r2SCAN run on InPt₂La₂H₅ (space group P4/mbm, no. 127) finished: net moment = 0.00 μB/atom
r2SCAN run on CuLaSb₂ (space group P4/nmm, no. 129) finished: density = 7.37 g/cm³, energy above competing phases = -12 meV/atom, cohesive energy = 4.06 eV/atom, states at Fermi level = 0.37 per eV per atom
r2SCAN run on Cu₃LaO₄ (space group Pm-3n, no. 223) finished: density = 6.87 g/cm³, energy above competing phases = 59 meV/atom, cohesive energy = 4.95 eV/atom, states at Fermi level = 0.38 per eV per atom
r2SCAN run on FeMn₂RbS₄ (space group P2, no. 3) finished: largest atomic moment = 4.08 μB, magnetisation = 0.27 T
r2SCAN run on ZrPdF₆ (space group R-3, no. 148) finished: energy to give off F2 = 4.23 eV per molecule, mass that the first step gives off as F2 = 12.2 %
r2SCAN run on MnMoB₂ (space group I4₁md, no. 109) finished: shear modulus = 181 GPa, Young's modulus = 437 GPa
r²SCAN+rVV10 run on Ni₂NaO₄ (space group R-3m, no. 166) finished: net moment = 0.00 μB/atom
r2SCAN run on full-Heusler Pd₂LiSi finished: bulk modulus = 152 GPa
r²SCAN+rVV10 run on AlLiGeN₂ (space group P-3m1, no. 164) finished: calculated least direct gap = 2.12 eV
PBE+D3 run on S2O7I3Cl3 (space group P1) finished: energy of formation = -0.71 eV/atom
r²SCAN+rVV10 run on Au2TcI6 (space group R-3) finished: density = 7.05 g/cm³, cohesive energy = 2.65 eV/atom
DD-r²SCANH with spin-orbit coupling run on Tl2Cd3(CN2)4 (space group C2/m) finished: excess of the least direct gap over the band gap by DD-r2SCANH = 0.18 eV
r2SCAN run on OsRuBi₂O₈ (space group P-1, no. 2) finished: volume = 12.5 Å³/atom
r2SCAN run on MnFe₂GaO₈H₄ (space group P2₁, no. 4) finished: density = 4.68 g/cm³, energy above competing phases = 29 meV/atom, cohesive energy = 4.52 eV/atom
PBE run on MoVLiO₆ (space group Ama2, no. 40) finished: density = 1.50 g/cm³, energy above competing phases = 17 meV/atom, cohesive energy = 5.74 eV/atom
r2SCAN run on Cu₃K₁₀O₇ (space group P1, no. 1) finished: volume = 21.6 Å³/atom
r2SCAN run on Ta₂CdO₆ (space group P-31m, no. 162) finished: volume = 12.8 Å³/atom
r²SCAN+U run on FeMgNaF₆ (space group Imma, no. 74) finished: density = 2.67 g/cm³, energy above competing phases = 50 meV/atom
r²SCAN+U run on MnHfF6 (space group Pmn21) finished: largest atomic moment = 4.28 μB, magnetisation = 0.00 T, lead of parallel spins over the best other order = -4 meV per magnetic atom
r²SCAN+rVV10 run on Tl₂TeCl₆ (space group Fd-3m, no. 227) finished: net moment = 0.00 μB/atom
derived from diffusion Monte Carlo on cohesion (with LDA's fixed nodes, against r²SCAN+rVV10) run on NaHF2 (space group R-3m) finished: lowering of the cohesive energy by diffusion Monte Carlo = 0.01 eV per atom
HSE06 run on Lu₄O₅F₂ (space group R-3m, no. 166) finished: volume = 12.6 Å³/atom
HSE06 run on LiPO3 (space group C2221) finished: volume = 12.2 Å³/atom; vs measured: LiPO3 (P21/c): volume = 11.91 Å³/atom (diffraction)
r2SCAN run on Nb₃CAs (space group Pnma, no. 62) finished: volume = 14.9 Å³/atom
r2SCAN run on Rh₅Fe₄ (space group P4/mmm, no. 123) finished: largest atomic moment = 3.45 μB, magnetisation = 1.78 T, size of the spin polarisation at Fermi level = 44 %, lead of parallel spins over the best other order = 53 meV per magnetic atom
PBEsol run on Sn₅Ni₂Na₅As₆ (space group P3m1, no. 156) finished: calculated band gap = 0.00 eV
r²SCAN+rVV10 run on Sn₂PbRa₂S₅ (space group Pc, no. 7) finished: energy of formation = -1.25 eV/atom
derived from the filling of voids (a learned potential's choice of filling) run on MnCa₂O₄ (space group I4/mmm, no. 139) finished: capacity on filling it with Mg = 240 mAh/g
r2SCAN run on ordered Mg₀.₅Hg₀.₅S (space group I-42d, no. 122) finished: density = 4.97 g/cm³, energy above competing phases = 35 meV/atom, cohesive energy = 2.93 eV/atom
r²SCAN+U+rVV10 run on Cr₂Cs₂HCl₅ (space group Cc, no. 9) finished: density = 3.50 g/cm³
PBE run on CsB₃O₅ (space group Fdd2, no. 43) finished: calculated least direct gap = 4.67 eV; vs measured: CsB3O5 (P212121): optical gap = 7.42 eV (absorption edge)
r2SCAN run on CoSr₄O₅ (space group Pmmn, no. 59) finished: volume = 15.8 Å³/atom